Calculated properties

At the LAK level, zinc-blende GaN (biaxially strained by +1% in the (110) plane) shows a calculated smallest direct gap of 2.161 eV. When unstrained GaN (zincblende, F-43m) is measured, the band gap is 3.3 eV (0 K, direct). According to HSE06+D3(BJ), tetradymite-type Sb2SeTe2 (remark: doubtful: the gap is so narrow that the bands may be crossed or inverted) has a calculated smallest direct gap of 0.054 eV. Measurements on it find a band gap of 0.34 eV (296 K, optical transmission). According to DD-r2SCANH, zinc-blende Si0.5Ge0.5 (uniaxial strain ε = +1.5% along [110]) has a calculated smallest direct gap of 2.282 eV. According to TASK, AlB4N3P2 [R3m] (-3% biaxial strain in the (0001) plane) (remark: doubtful: the gap is so narrow that the bands may be crossed or inverted) has a calculated smallest direct gap of 1.385 eV. At the BEEF-vdW level, Ca3MgO4 [Cmmm] (+0.8% uniaxial strain along [001]) shows a calculated smallest direct gap of 4.095 eV. According to HSE06, CaCuP [P63/mmc] (remark: doubtful) has a calculated smallest direct gap of 1.518 eV. According to LDA, MgZn2Se2Te [P3m1] has a calculated smallest direct gap of 0.262 eV. At the HSEsol level, ordered Hf0.5Ti0.5O2 [Pmn21] shows a calculated smallest direct gap of 3.007 eV. At the DD-r2SCANH level, ordered Ga0.75Al0.25N [P3m1] (biaxially strained by +1.2% in the (0001) plane) shows a calculated smallest direct gap of 4.013 eV. As measured, Ga0.75Al0.25N (alloy, P63mc) has a band gap of 3.95 eV (film, 106 nm, 300 K, spectroscopic ellipsometry). At the r2SCAN+rVV10 level, tetragonal SrTiO3 [I4/mcm] shows a calculated smallest direct gap of 2.330 eV. Experiment gives it a band gap of 3.26 eV (perovskite, single crystal, 3 K, optical absorption). At the GW (G₀W₀@HSE06) level, Ga7AlSe8 [P3m1] shows a calculated smallest direct gap of 2.519 eV. According to AM05, cubic ZnO2 has a calculated smallest direct gap of 2.429 eV.